Calculations on ordered Cd₀.₇₅Hg₀.₂₅Te [No. 8] (-0.5% (010) biaxial strain) with PET-OMAD-S (machine-learned potential) yield a cell volume per atom of 34.2 Å3/atom.
Calculations on ZrTiO4 [I-4m2] with GGA-PBEsol yield a cell volume per atom of 12.7 Å3/atom.
When HfO2 (P21/c) is measured, the volume is 11.53 Å³/atom (diffraction). Calculations on tetragonal HfO₂ with GGA-PBEsol yield a cell volume per atom of 10.9 Å3/atom.
Calculations on Al₂In₄N₃PSb₂ [No. 6] with GGA-PBEsol yield a cell volume per atom of 20.3 Å3/atom.
With PET-OMat-S (machine-learned potential), we obtain for Ru2CoNiAl4 [R-3m] a cell volume per atom of 12.7 Å3/atom.
In the lab, unstrained SiC (8-layer polytype, P63mc) shows a volume of 10.34 Å³/atom (diffraction). With PET-OMAD-S (machine-learned potential), we obtain for 8H-SiC [P63mc] (-0.8% biaxial strain in the (10-10) plane) a cell volume per atom of 10.2 Å3/atom.
Calculations on La₈O₈STe₃ [No. 123] with GGA-PBEsol yield a cell volume per atom of 21.0 Å3/atom.
With EAM (force field), we obtain for FeCoNi2 [Pmmm] (-1% biaxial strain in the (001) plane) a cell volume per atom of 11.0 Å3/atom.
Calculations on CuFeP [No. 189] (P = 2 GPa) with GGA-PBE yield a cell volume per atom of 11.8 Å3/atom.
Calculations on Hf₂O₆SnSr [No. 25] with GGA-PBEsol yield a cell volume per atom of 13.9 Å3/atom.
Calculations on ordered Hg₀.₅Zn₀.₅Se [No. 156] (ordering with P3m1 symmetry, 25% of pairs unlike) with GGA-PBEsol yield a cell volume per atom of 25.6 Å3/atom.
With GGA-PBE, we obtain for AlAs₅Ga₇P₃ [No. 8] (uniaxial [001] strain of +1.5%) a cell volume per atom of 22.8 Å3/atom.